Computed values

Zr$_3$Fe (space group Cmcm)
functional: AM05
density of states within about 0.4 eV of the Fermi energy: 1.275 states/eV per atom

Ta$_6$FeAl$_2$ (space group P$\bar{6}$2m)
functional: LDA
density of states within about 0.4 eV of the Fermi energy: 0.623 states/eV per atom

Pt$_4$SeS$_5$Te$_2$ (space group P1)
functional: optB88-vdW
density of states within about 0.4 eV of the Fermi energy: 0.236 states/eV per atom

rock-salt indium(II) selenide (space group Fm$\bar{3}$m)
functional: SCAN+rVV10
density of states within about 0.4 eV of the Fermi energy: 0.413 states/eV per atom

titanium(I) fluoride, Cl$_\text{F}$ defect in a sheet, 1 in 18
functional: HISS
density of states within about 0.4 eV of the Fermi energy: 0.236 states/eV per atom

BaRu$_2$Ge$_2$ (space group Fddd)
functional: vdW-DF3-opt2
density of states within about 0.4 eV of the Fermi energy: 0.355 states/eV per atom

WPt$_6$In (space group P4/mmm), Pt$_\text{W}^{0}$ defect, 32-atom cell
functional: r2SCAN
density of states within about 0.4 eV of the Fermi energy: 0.566 states/eV per atom

Ti3Cu (space group Pm-3n), neutral Ti vacancy, 32-atom cell
functional: HSE06
density of states within about 0.4 eV of the Fermi energy: 0.784 states/eV per atom

RuAgSn$_4$ (space group Fmmm), Bi$_\text{Sn}$ defect, 1 in 16
functional: PBEsol
density of states within about 0.4 eV of the Fermi energy: 0.361 states/eV per atom

Mg$_3$AuAg$_2$ (space group P$\bar{3}$m1), V$_\text{Mg}^{0}$ defect (next to 7 Ag and 1 Au), 36-atom cell
functional: PBEsol
density of states within about 0.4 eV of the Fermi energy: 0.281 states/eV per atom

Sc$_2$ZrS$_3$ (space group P6$_3$/mmc)
functional: optPBE-vdW
density of states within about 0.4 eV of the Fermi energy: 0.483 states/eV per atom

RhAg7 (space group Fm-3m), neutral Ag-on-Rh antisite, 32-atom cell
functional: r2SCAN
density of states within about 0.4 eV of the Fermi energy: 0.326 states/eV per atom

MgZrCo4 (space group F-43m), neutral Zr-on-Co antisite, 24-atom cell
functional: vdW-DF2
density of states within about 0.4 eV of the Fermi energy: 1.177 states/eV per atom
spin polarization near E$_F$: -33.45 %
net spin magnetic moment per cell: 8.984 μB
maximum atom-resolved spin moment: 0.886 μB

Ba$_8$Bi$_5$Se (space group I$\bar{4}$), V$_\text{Bi}^{0}$ defect (site 2 of 2), 28-atom cell
functional: N12
density of states within about 0.4 eV of the Fermi energy: 0.169 states/eV per atom

Hf$_4$InTe$_8$ (space group R$\bar{3}$m), V$_\text{Hf}^{0}$ defect (site 2 of 2), 26-atom cell
functional: r²SCAN+SOC
density of states within about 0.4 eV of the Fermi energy: 0.348 states/eV per atom

Ti$_3$Ta$_2$NbRu$_6$ (space group I4mm)
functional: LDA
density of states within about 0.4 eV of the Fermi energy: 1.150 states/eV per atom

TiVMoCo (space group P4mm)
functional: HSE06
density of states within about 0.4 eV of the Fermi energy: 0.503 states/eV per atom

MgIr$_2$In (space group P4/mmm), H$_\text{i}^{0}$ defect, 32-atom cell
functional: r²SCAN+SOC
density of states within about 0.4 eV of the Fermi energy: 0.303 states/eV per atom

LaYGa2Al2 (space group P-3m1), neutral La interstitial, 24-atom cell
functional: LDA
density of states within about 0.4 eV of the Fermi energy: 0.419 states/eV per atom

Mg2Ru2P (space group C2/m), neutral H interstitial, 30-atom cell
functional: HSE12s
density of states within about 0.4 eV of the Fermi energy: 0.266 states/eV per atom

Zr3Ir4 (space group R-3), Pt substituting for Ir (14-fold site), 1 in 16
functional: PBEsol
density of states within about 0.4 eV of the Fermi energy: 0.585 states/eV per atom

Au4Zn3In (space group P4/mmm), neutral Zn vacancy (site 2 of 3), 32-atom cell
functional: LDA
density of states within about 0.4 eV of the Fermi energy: 0.275 states/eV per atom

Fe2B (space group I4/mcm)
functional: LDA
density of states within about 0.4 eV of the Fermi energy: 0.958 states/eV per atom
spin polarization near E$_F$: 4.50 %
maximum atom-resolved spin moment: 1.397 μB
lab value: ordered moment 1.9 μB (tetragonal CuAl2-type, for Fe)

CoNb$_3$S$_6$ (space group P6$_3$22), Cu$_\text{Co}$ defect, 1 in 4
functional: r²SCAN+rVV10
density of states within about 0.4 eV of the Fermi energy: 0.421 states/eV per atom

Hf$_5$Ta$_2$C$_7$ (space group P$\bar{1}$), V$_\text{C}^{0}$ defect (next to 3 Hf and 3 Ta), 28-atom cell
functional: rev-vdW-DF2
density of states within about 0.4 eV of the Fermi energy: 0.219 states/eV per atom

TiAg$_2$Al$_9$ (space group P4/mmm), Ga$_\text{Al}$ defect (site 4 of 4), 11.1% Ga
functional: LDA
density of states within about 0.4 eV of the Fermi energy: 0.421 states/eV per atom

Fe$_2$GaAl (space group Fm$\bar{3}$m), V$_\text{Ga}^{0}$ defect, 32-atom cell
functional: r2SCAN
density of states within about 0.4 eV of the Fermi energy: 0.661 states/eV per atom
spin polarization near E$_F$: -46.79 %
maximum atom-resolved spin moment: 2.751 μB

alpha-TiAu, Hf$_\text{Au}$ defect, 1 in 16
functional: HSE06
density of states within about 0.4 eV of the Fermi energy: 0.474 states/eV per atom

TiTaCr$_4$ (space group F$\bar{4}$3m), Ti$_\text{Cr}^{0}$ defect, 24-atom cell
functional: PBEsol
density of states within about 0.4 eV of the Fermi energy: 0.654 states/eV per atom

Ba$_2$InTe$_4$ (space group P2$_1$/m), In$_\text{Te}^{0}$ defect (site 2 of 3), 28-atom cell
functional: BEEF-vdW
remark: doubtful
density of states within about 0.4 eV of the Fermi energy: 0.195 states/eV per atom

AgTlO2 (space group R-3m), Au substituting for Ag, 11.1% Au
functional: v2-sregTM
density of states within about 0.4 eV of the Fermi energy: 0.281 states/eV per atom

GdNi7O12 (space group Im-3), Sn substituting for Ni (6-fold site), 1 in 14
functional: PBEsol
density of states within about 0.4 eV of the Fermi energy: 0.655 states/eV per atom
spin polarization near E$_F$: -17.18 %
net spin magnetic moment per cell: 19.54 μB
maximum atom-resolved spin moment: 6.889 μB